Calculated properties

r²SCAN0 run on CsPO2S (#2) finished: atomic volume = 23.5 Å^3/atom [experiment: CsPO2S (P21/c): volume 23.69 Å³/atom (diffraction)]
r²SCAN+rVV10 run on Bi4Y3O8Cl5 (#99) finished: E_f = -2.42 eV/atom
r²SCAN+rVV10 run on GeF4 (#141) finished: calculated minimum vertical gap between the valence and conduction bands = 6.48 eV
DFT-HSE06 run on Mg2SrSi2O7 (#63) finished: atomic volume = 13.5 Å^3/atom
DFT-HSE06 run on Cs2NiPt2Se4 (Fmmm) finished: calculated minimum vertical gap between the valence and conduction bands = 1.94 eV
DFT-r2SCAN run on Co4TaHf (#123) finished: calculated bandgap energy = 0.00 eV
DFT-r2SCAN run on GaCs2H4I (#11) finished: density ρ = 3.73 g/cc, cohesive energy of the solid = 2.49 eV/atom
DFT-r2SCAN run on Ti8Co16Ga3Ge4C2 (I4/mmm) finished: atomic volume = 11.8 Å^3/atom
r²SCAN+rVV10 fit to orders, Monte Carlo run on CdCoTe2 (Pmc21), transition: Néel finished: Néel point from a spin-model fit to magnetic orders = 308 K
DFT-PBE run on VN (#194) finished: atomic volume = 8.7 Å^3/atom [experiment: VN (Fm-3m): volume 8.79 Å³/atom (diffraction)]
r²SCAN+rVV10 run on Hg3PbTe4 (#121) finished: net magnetic moment μ = 0.00 μB per atom
r²SCAN+rVV10 run on Mn2ON (#8) finished: atomic volume = 11.6 Å^3/atom
r²SCAN+rVV10 run on VAgCl6 (#15) finished: net magnetic moment μ = 0.00 μB per atom
G0W0 with the Bethe-Salpeter equation (from r²SCAN) run on SnLi2Rb2O4 (#2) finished: calculated optical band gap (G0W0-BSE) = 4.29 eV, G0W0-BSE energy of the first direct exciton = 4.30 eV, calculated binding energy of the exciton associated with the optical gap = 1.00 eV
HSEsol run on ScBaLiP2 (#119) finished: atomic volume = 22.9 Å^3/atom
r²SCAN+rVV10 run on SnHgTl2Te4 (#21) finished: E_f = -0.23 eV/atom